Task: estimate the r2SCAN result for tungsten mononitride (P6_3/mmc, #194).
Answer: bulk modulus B 420 GPa
Experimentally, WN (P-6m2) has a bulk modulus of 383 GPa.

Q: What does PET-OMat-S (machine-learned potential) give for half-Heusler CoTiAs?
A: The bulk modulus B is 156 GPa.

Q: What does PET-MAD-S 1.6 (machine-learned potential) give for epsilon-FeSi-type nickel monosilicide?
A: The bulk modulus B is 164 GPa.
In the lab, NiSi (P213) shows a bulk modulus of 161 GPa (powder, diamond anvil cell XRD at room temperature).

Q: What does PBEsol give for Al2PAs (R3m, #160)?
A: The bulk modulus B is 79 GPa.